Simulation summary

CdPbSe₂ in P4mm was studied in DFT (r2SCAN) (remark: doubtful: it includes the strain energy of another functional's geometry), where its energy of formation equals -0.43 eV/atom.

ordered NaCl₀.₇₅Br₀.₂₅ in I4/mmm was studied in MACE-MPA-0+D3(BJ) (machine-learned potential), where its energy of formation equals -1.98 eV/atom.

In₂Ga₃AuAs₆ in P3m1 was studied in DFT (LDA), where its energy of formation equals -0.14 eV/atom.

lithium bismuthate (LiBiO₃) in R-3 was studied in mBJ, where its hole mass (harmonic mean over directions) equals 2.916 m_e.

thortveitite-type dimanganese diphosphate in C2/m (biaxially strained by +1% in the (100) plane) was studied in hybrid DFT (HSE06), where its calculated band gap equals 4.56 eV.

Within WC, 3R-moly disulfide (under 4 GPa) is found to have a calculated smallest direct gap of 1.834 eV.

VBC in P-6m2 (biaxially strained by -1.2% in the (11-20) plane) was studied in DFT (LDA), where its volume equals 7.2 Å³/atom.

K₄AsI in I4/mmm was studied in DFT (LDA), where its volume equals 39.6 Å³/atom.

Within DFT (r2SCAN), yttrium monoaluminate (YAlO₃) in R-3c (+2.25% (0001) biaxial strain, out-of-plane dimension fixed) is found to have an energy relative to the unstrained cell of 16.67 meV/atom and a mean in-plane stress, positive in tension of 11.66 GPa.

Ni₃PdGe₄ in Pm was studied in DFT-PBEsol, where its energy of formation equals -0.39 eV/atom.

Within revPBE+D3(BJ), Cs₂FBr in R-3m is found to have a calculated band gap of 4.60 eV.

Within PET-OMat-S (machine-learned potential), Sb₄AlGaN₃P₃ in P3m1 is found to have a volume of 23.8 Å³/atom.

Na₂Ni₂CS in P4mm (biaxially strained by +1% in the (001) plane) was studied in DFT-PBEsol, where its lattice constant a equals 3.589 Å, its lattice constant c equals 8.022 Å, its density equals 3.334 g/cm³, its mean distance to the nearest neighbour equals 2.293 Å, its shortest distance from S to its first shell of neighbours equals 2.327 Å and its longest distance from S to its first shell of neighbours equals 2.327 Å.

ZrPtS4 in P2/m (-2% uniaxial strain along [010]) was studied in PBE+D3(BJ) (remark: doubtful), where its hole mass (harmonic mean over directions) equals 0.557 m_e.

NiWO4 in P2/c was studied in PET-OMat-S (machine-learned potential), where its volume equals 11.2 Å³/atom. Measurements on it find a volume of 10.65 Å³/atom (diffraction).

Within DFT (LDA), CdMg₃S₃Se in P3m1 is found to have a calculated band gap of 1.93 eV.

AgSb₂Au in Cmmm (under 4.5 GPa) was studied in DFT-PBE, where its density of states within about 0.2 eV of the Fermi level equals 0.391 states/eV per atom and its mean Fermi velocity equals 12.07 10⁵ m/s.

NbCoAl in Amm2 was studied in DFT-PBE, where its density of states within about 0.4 eV of the Fermi level equals 0.936 states/eV per atom.

Within PBE+D3(BJ), 1T-nickel ditelluride (-1% [0001] uniaxial strain) is found to have a lowest optical phonon at the zone centre (negative if imaginary) of 87.50 cm⁻¹.

Within DFT-PBE, 2H-zinc monosulfide is found to have a bulk modulus of 68 GPa. Experiment gives ZnS (P63mc) a bulk modulus of 76 GPa (single crystal).

eskolaite (chromium sesquioxide) (+2.25% [11-20] uniaxial strain) was studied in DFT-PBEsol, where its largest spin moment on one atom equals 2.128 μB, its energy relative to the unstrained cell equals 2.706 meV/atom and its uniaxial stress, positive in tension equals 4.245 GPa. Experimentally, unstrained Cr2O3 (corundum, R-3c) has an ordered moment of 2.8 μB (for Cr, neutron diffraction).

GaAlSb2 in Ima2 was studied in DFT-PBE, where its volume equals 30.1 Å³/atom.

Within PBEsol+D3, Ga₃BAs₄ in P-43m is found to have a bulk modulus of 82 GPa.

Within SCAN, willemite-II Si3N4 in I-43d (remark: doubtful: it includes the strain energy of another functional's geometry) is found to have an energy relative to the P63/m structure of 96.41 meV/atom.